rev-vdW-DF2 predicts that PbSnSbH (space group Amm2) has an energy of formation of 0.28 eV/atom.

CHGNet 0.3.0 (machine-learned potential) gives MnVBe (space group Ama2) (biaxially strained by +0.5% in the (001) plane) a volume of 10.7 Å³/atom.

GGA-PBEsol gives ordered Sn₀.₆₂₅Si₀.₃₇₅ (space group P3m1) (biaxially strained by +0.75% in the (0001) plane) a volume of 28.8 Å³/atom.

GGA-PBEsol gives ZrSi₅N₈ (space group R3̄m) a static permittivity of 26.6.

HSE06@PBE predicts that ordered In₀.₅Al₀.₅Sb (space group R3m) ([0001] axis strained by -3%, remaining dimensions unchanged) has a computed band gap of 0.98 eV.

PBE+D3(BJ) gives Pt₃S₂Se₄ (space group C2/m) (C2/m configuration, 44% heteroatomic pairs) a density of 9.335 g/cm³, a mean distance to the nearest neighbour of 2.454 Å, a lattice constant a of 11.54 Å, a lattice constant b of 3.708 Å, a lattice constant c of 8.036 Å and a β of the conventional cell of 93.41 °.

HSE06@PBE predicts that AlB₂N₃ (space group Cmcm) has a computed band gap of 4.74 eV.

GGA-PBE gives NiCoGe₂ (space group Pmc2₁) (biaxially strained by +2% in the (100) plane) a density of states within about 0.2 eV of the Fermi level of 0.426 states/eV per atom, an energy relative to the unstrained cell of 3.622 meV/atom and a mean in-plane stress, positive in tension of 1.957 GPa.

DFT-LDA gives a two-dimensional crystal of gallium telluride (strained -0.5% along both in-plane axes) a mean electron mass of 0.31 m_e.

MACE-MPA-0 (machine-learned potential) gives Pb2AlTaO6 (space group Fm-3m) (on the lattice of Ba2AlTaO6) a lowest optical phonon at the zone centre (negative if imaginary) of -52.04 cm⁻¹.

PET-OMat-S (machine-learned potential) predicts that Ga₂InPAs₂ (space group P3m1) has an elastic constant C44 of 29.41 GPa, a Poisson's ratio (Hill average) of 0.260, a Vickers hardness (empirical estimate) of 4.965 GPa, a longitudinal speed of sound in a polycrystal of 4.558 km/s, a transverse speed of sound in a polycrystal of 2.597 km/s and an elastic Debye temperature of 295.1 K.

GGA-PBEsol predicts that Ni₂SmSi₃ (space group P6/mmm) has a net moment of 0.95 μB/atom.

DFT-LDA predicts that ordered In₀.₅Al₁.₅O₃ (space group Cm) (biaxially strained by +2.4% in the (010) plane) has a computed band gap of 2.84 eV.

GGA-PBE predicts that HfVN2 (space group P4/mmm) (spins ferromagnetic) (remark: doubtful: it includes the strain energy of another functional's geometry) has an energy of formation of -1.23 eV/atom.

RPBE+D3 gives cesium lead fluoride (space group Pm3̄m) (fixed CsCaF₃ cell) a mean electron mass of 0.32 m_e.

GGA-PBEsol predicts that a two-dimensional crystal of ordered WSe₁.₅S₀.₅ (remark: doubtful) has an ionization energy of 5.12 eV.

PET-OMat-S (machine-learned potential) gives Mo₄ZrHfN₆ (space group P3m1) an energy of formation of -0.74 eV/atom.

AM05 predicts that Zn₃SeTe₂ (space group P3̄m1) (remark: doubtful) has a density of states within about 0.2 eV of the Fermi level of 0.358 states/eV per atom.

EAM (force field) gives AlCuAgPt (space group Pmmm) (remark: doubtful: it relaxed to a cell whose proportions differ from the given one's by over 8%) a bulk modulus of 142 GPa.

GGA-PBE gives zinc metagermanate (space group R3̄) (fixed ZnSnO₃ cell) a mean distance to the nearest neighbour of 2.013 Å and a mean distance from the Ge site to its 6 nearest neighbours of 2.005 Å.

GGA-PBE predicts that barium disilicide (space group P4₁32) (fixed SrSi₂ cell) has a lowest optical phonon at the zone centre (negative if imaginary) of 63.55 cm⁻¹.

GGA-PBEsol predicts that In₂CuLiSe₄ (space group I4̄) has an energy of formation of -0.62 eV/atom.

PET-OMat-S (machine-learned potential) gives NiRu₁₁ (space group P6̄m2) a shear modulus (Hill average) of 161.6 GPa, a Young's modulus (Hill average) of 407.3 GPa, an elastic constant C11 of 512.6 GPa, an elastic constant C12 of 168.6 GPa, an elastic constant C13 of 158.1 GPa and an elastic constant C33 of 556.7 GPa.

GGA-PBEsol predicts that CoBaSO (space group Cmcm) (FM spin arrangement) has a volume of 18.3 Å³/atom.

MACE-MPA-0 (machine-learned potential) gives rutile tantalum dioxide a volume of 12.0 Å³/atom. Experimentally, TaO2 (I41/a) has a volume of 11.31 Å³/atom (diffraction).

PBE+D3(BJ) predicts that MoReS₂Te₂ (space group P3m1) (biaxially strained by +1.6% in the (0001) plane) has a volume of 20.3 Å³/atom.

LAK predicts that MoCaSr₂O₆ (space group Fm3̄m) (at 2 GPa) has a computed smallest direct gap of 2.713 eV. In the lab, MoCaSr2O6 (P21/c) at ambient pressure shows a band gap of 2.7 eV (powder, diffuse reflectance).

GGA-PBE predicts that Ga2AlN2P (space group P3m1) (+0.75% biaxial strain in the (0001) plane) has a density of states within about 0.4 eV of the Fermi level of 0.062 states/eV per atom, an energy relative to the unstrained cell of 1.240 meV/atom and a mean in-plane stress, positive in tension of 1.876 GPa.

PBE+D3(BJ) gives SbGaAs₂ (space group P3m1) (remark: without LO-TO splitting) a top optical phonon of 270 cm-1.

HSEsol gives Al₄ScBN₆ (space group P3m1) (at 4.5 GPa) a computed band gap of 3.53 eV.

GGA-PBEsol predicts that Ge₂SbPO (space group Cm) has a shortest distance from P to its first shell of neighbours of 2.355 Å and a longest distance from P to its first shell of neighbours of 2.376 Å.

r2SCAN meta-GGA gives indium monosulfide (space group Fm3̄m) a volume of 22.4 Å³/atom. Experimentally, InS (Pnnm) has a volume of 23.29 Å³/atom (diffraction).